{"formula": "HfZrGe2O8", "sg": "I-4m2", "case": "+1.5% biaxial strain in the (100) plane", "xc": "HSE", "calculated electronic band gap [eV]": 6.06}
{"formula": "Ta3TiCN3", "sg": "P4mm", "xc": "DFT-LDA", "calculated electronic band gap [eV]": 0.00}
{"formula": "Cd4Co", "sg": "I4/m, No. 87", "xc": "PBEsol+DMFT", "calculated electronic band gap [eV]": 0.00}
{"formula": "NbV5In2", "sg": "I4/mmm, No. 139", "xc": "HSE", "calculated electronic band gap [eV]": 0.00}
{"formula": "MgZn3S2Se2", "sg": "R3m, No. 160", "case": "-1% strain applied along the [0001] axis", "xc": "GW (G₀W₀@r2SCAN)", "calculated electronic band gap [eV]": 2.98}
{"formula": "MgHfN2", "sg": "R-3m", "case": "at 10 GPa", "xc": "WC", "calculated electronic band gap [eV]": 0.99}
{"formula": "WTlOI2Br2", "sg": "C2/m, No. 12", "xc": "HISS", "calculated electronic band gap [eV]": 0.00}
{"formula": "Sr2CN2F2", "sg": "P-3m1, No. 164", "xc": "DFT-LDA", "calculated electronic band gap [eV]": 3.48}
{"formula": "AgCuCdSiSe4", "sg": "I-4, No. 82", "case": "lattice fixed to that of AgCuZnSiSe4", "xc": "SCAN0", "calculated electronic band gap [eV]": 2.56}
{"formula": "Ga3AlN4", "sg": "Cm", "xc": "mBJ", "calculated electronic band gap [eV]": 1.52, "measured": "Ga3AlN4 (alloy, P63mc): band gap = 3.95 eV (film, 106 nm, 300 K, spectroscopic ellipsometry)"}
{"formula": "Zr2S3Te", "sg": "P3m1, No. 156", "case": "(0001) biaxial strain, ε = -1%", "xc": "TM", "calculated electronic band gap [eV]": 0.00}
{"formula": "Ta5Si", "sg": "R-3m", "xc": "r²SCAN", "calculated electronic band gap [eV]": 0.00}
{"formula": "In2Ga2PAs3", "sg": "P3m1, No. 156", "case": "P = 6 GPa", "xc": "HSE", "calculated electronic band gap [eV]": 0.85}
{"formula": "In6AlSb7", "sg": "I-4m2, No. 119", "xc": "SOGGA11", "calculated electronic band gap [eV]": 0.34}
{"formula": "MgLu3O", "sg": "Pm-3m", "case": "on the lattice of MgLa3O", "xc": "HSE", "calculated electronic band gap [eV]": 0.00}
{"formula": "Ga2Al2P3As", "sg": "P3m1, No. 156", "case": "lattice fixed to that of Ga2Al2P3Sb", "xc": "HSE", "calculated electronic band gap [eV]": 1.72}
{"formula": "InGa2Al3Se3S3", "sg": "P31m, No. 157", "xc": "r2SCAN+D3(BJ)", "calculated electronic band gap [eV]": 1.67}
{"formula": "iron digermanide (FeGe2)", "sg": "I4/mcm, No. 140", "case": "(110) biaxial strain, ε = +2.4%", "xc": "HSE", "calculated electronic band gap [eV]": 0.00, "measured": "unstrained FeGe2 (I4/mcm): band gap = 0 eV (metallic, no gap)"}
{"formula": "Sr2CdSn3", "sg": "Cm", "xc": "HSE", "calculated electronic band gap [eV]": 0.00}
{"formula": "Al3P2As", "sg": "Imm2", "xc": "HSE", "calculated electronic band gap [eV]": 2.18}
{"formula": "ScAgSe2", "sg": "P-3m1, No. 164", "case": "P = 1 GPa", "xc": "PBE0", "calculated electronic band gap [eV]": 1.92}
{"formula": "gallium monoarsenide (GaAs)", "sg": "P42/mnm, No. 136", "xc": "WC", "calculated electronic band gap [eV]": 0.37, "measured": "GaAs (F-43m): band gap = 1.43 eV (bulk)"}
{"formula": "3R-molybdenum(IV) selenide", "case": "(0001) biaxial strain, ε = +1.2%", "xc": "HSE06+D3(BJ)", "calculated electronic band gap [eV]": 1.24, "measured": "MoSe2 (3-layer polytype, R3m): optical gap = 1.4 eV (nanostructure, 2 layers, 4 K, photoluminescence)"}
{"formula": "Ag2CuAsSe4", "sg": "I-4, No. 82", "xc": "r²SCAN", "calculated electronic band gap [eV]": 0.00}
{"formula": "Ta2SiC", "sg": "P63/mmc, No. 194", "case": "lattice fixed to that of Ta2GaC", "xc": "revTPSS", "calculated electronic band gap [eV]": 0.00}
{"formula": "NiAs-type titanium monosulphide", "xc": "HSE", "calculated electronic band gap [eV]": 0.00}
{"formula": "BaAlSn", "sg": "P-6m2, No. 187", "xc": "r²SCAN", "calculated electronic band gap [eV]": 0.00}
{"formula": "Zn2AsBr", "sg": "P-4m2, No. 115", "case": "lattice fixed to that of Zn2PBr", "xc": "TASK", "calculated electronic band gap [eV]": 2.55}
{"formula": "Ca3HfZr2Bi6", "sg": "C2/m, No. 12", "xc": "r²SCAN", "calculated electronic band gap [eV]": 0.00}
{"formula": "Ti2Sn3S7Se3", "sg": "P3m1, No. 156", "case": "+0.75% strain applied along the [11-20] axis", "xc": "r2SCAN+D3(BJ)", "remark": "doubtful", "calculated electronic band gap [eV]": 0.31}
{"formula": "Sc2SbSe", "sg": "P4/mmm, No. 123", "xc": "SCAN", "calculated electronic band gap [eV]": 0.00}
{"formula": "delafossite LaCuO2", "sg": "R-3m, No. 166", "case": "(0001) in-plane biaxial strain of +2.4%, no out-of-plane cell relaxation", "xc": "HSE", "calculated electronic band gap [eV]": 3.80}